First-principles data

According to r2SCAN, zinc-blende AlAs (F-43m) has an atomic volume of 22.9 Å3/atom. In experiments on AlAs (F-43m), the volume is 22.67 Å³/atom (diffraction).

At the HSE06 level, orthorhombic AgSbS (Pnma, No. 62) shows an atomic volume of 27.4 Å3/atom.

At the r2SCAN level, isoferroplatinum (FePt3) shows an atomic volume of 14.7 Å3/atom. Experimentally, it has a volume of 14.42 Å³/atom (diffraction).

According to r2SCAN, tetragonal ZrGeSb (P4/nmm, No. 129) has an atomic volume of 21.2 Å3/atom.

According to r2SCAN, tetragonal Ba3Sc2S6 (I4/mmm, No. 139) has an atomic volume of 27.8 Å3/atom.

According to r²SCANh, brownmillerite Sr2In2O5 (Ima2) has an atomic volume of 15.5 Å3/atom. When it is measured, the volume is 15.46 Å³/atom (diffraction).

At the r2SCAN level, hexagonal V2AlN (P6_3/mmc, No. 194) shows an atomic volume of 11.7 Å3/atom.

At the r2SCAN level, orthorhombic Ca3Pd3Ga8 (Immm, No. 71) shows an atomic volume of 18.6 Å3/atom.